Q: What does r2SCAN with independent particles and HSE06's gap, at 1030 nm give for rhombohedral Lu2O3 [R-3c, #167] (gap: HSE06, wavelength: 1030, thickness: 500)?
A: The n at 1030 nm (for ħω < direct Eg) is 1.96 and the birefringence at 1030 nm (if below the direct band gap) is 0.045.

Task: estimate the r2SCAN meta-GGA result for orthorhombic OsNiTa [Pnma, #62].
Answer: net spin moment 0.0 μ_B/atom

Q: What does HSE06 hybrid DFT give for rhombohedral GaGe8As [R3m, #160]?
A: The calculated minimum direct energy gap is 0.74 eV.

Experimentally, Nb2Cd2O7 (Fd-3m) has a volume of 12.67 Å³/atom (diffraction).
Task: estimate the r2SCANh result for pyrochlore Nb2Cd2O7.
Answer: mean atomic volume 13 Å^3/atom

Task: estimate the r2SCAN meta-GGA result for the (100) cubic BePt6Ir2Si3 surface [F-43m, #216].
Answer: surface energy 2.1 J/m2

Q: What does r2SCAN+U give for monoclinic Ag2Zn2FeP3O12 [Cc, #9]?
A: The mean atomic volume is 11 Å^3/atom.

Task: estimate the r2SCAN meta-GGA result for tetragonal Sn4Hf2Ba [I4/mmm, #139].
Answer: mean atomic volume 26 Å^3/atom

Task: estimate the Meep, on r2SCAN result for hexagonal ReB3 [P-6m2, #187].
Answer: WGP ER (λ = 193 nm) 28.7 dB and wire-grid transmission for the passed polarisation at 193 nm 28 %

Q: What does r2SCAN meta-GGA give for the (10-11) trigonal ZrSrTeO6 surface [P312, #149] (remark: may be polar)?
A: The surface energy is 1.0 J/m2.

Task: estimate the r2SCAN meta-GGA result for rhombohedral YCa3O4 [R-3m, #166].
Answer: smallest principal value of ħω_p 0.50 eV, Ep,mid/Ep,max of the three principal plasma energies 1, solar absorptivity of a planar surface 49 %, luminous transmittance in daylight (10 nm film) 92 %, plasmonic quality factor −ε1/ε2 at 633 nm 2.31 and reflectance at 633 nm 71 %

Q: What does r2SCAN meta-GGA give for hexagonal Ir3ScB [P63/mmc, #194]?
A: The shear modulus G is 99 GPa and the tensile modulus is 263 GPa.

Task: estimate the r2SCAN+rVV10 result for monoclinic Ag3LiSi2O6 [C2/m, #12].
Answer: net spin moment 0.0 μ_B/atom

Task: estimate the r2SCAN meta-GGA result for hexagonal HgLi2 [P6222, #180].
Answer: net spin moment 0.0 μ_B/atom

Q: What does r2SCAN+rVV10 give for orthorhombic HfCuRbS3 [Cmcm, #63]?
A: The mean atomic volume is 22 Å^3/atom.

Q: What does r2SCAN meta-GGA give for Ti5O4N3 [C2/m]?
A: The bandwidth of hyperbolic dispersion is 0.00 eV, the chroma C* is 15, the lightness L* is 50, the a* value is 15, the b* is 4 and the smallest principal value of ħω_p is 2.57 eV.

Task: estimate the r2SCAN meta-GGA result for rhombohedral IrErH6 [R-3m, #166].
Answer: mass per unit volume 9.36 g/cm³ and energy above the convex hull of competing phases -51 meV/atom

Q: What does r2SCAN+rVV10 give for triclinic PdTl2As4Se6S2 [P-1, #2]?
A: The formation energy is -0.2 eV/atom.

Task: estimate the PBEsol, with the gap widened to HSE06's result for tetragonal AlMg2AgTe4 [I-42m, #121] (carriers: holes).
Answer: electronic part of the relative permittivity after widening the bandgap to that of HSE06 6.0 and static dielectric constant ε0 with a scissor correction to the HSE06 gap 8.3

Task: estimate the HSEsol result for Ruddlesden-Popper Ti2Ca3O7 (remark: without LO-TO splitting).
Answer: highest-frequency Γ mode without LO–TO splitting 841 cm-1

Q: What does strained cells' stresses (r2SCAN+rVV10) give for B1 CaPo (temperature: 300, bands: hse06, carriers: electrons, doping: 19)?
A: The longitudinal elastic constant cl (input to AMSET) is 69 GPa.

Q: What does HSE06 hybrid DFT give for rhombohedral ScSbSe3 [R3m, #160]?
A: The calculated minimum direct energy gap is 1.24 eV.

Task: estimate the r2SCAN meta-GGA result for hexagonal AlHfSc [P63/mmc, #194].
Answer: bulk elastic modulus 93 GPa

Q: What does r2SCAN meta-GGA give for the (001) tetragonal Au3Ag2Pd3 surface [I-4m2, #119]?
A: The surface energy is 1.3 J/m2.

Task: estimate the r2SCAN meta-GGA result for tetragonal Rh4YB4 [P42/nmc, #137].
Answer: formation energy -0.6 eV/atom